CsH (Pm-3m): calculated and measured properties

### Lattice constant a
| source | value | notes |
|---|---|---|
| DFT (PBEsol) | 3.722 Å | calculated |
| measured | 3.82 Å | powder, 100 K |

### Bulk modulus
| source | value | notes |
|---|---|---|
| SevenNet-0 (machine-learned potential) | 20.69 GPa | calculated |
| DFT (PBEsol) | 14.69 GPa | calculated |
| PBE+D3(BJ) | 13.68 GPa | calculated |
| r²SCAN+rVV10 | 16 GPa | calculated |
| DFT (PBE) | 13.58 GPa | calculated |
| measured | 14.2 GPa | 8-coordinate, high-pressure phase |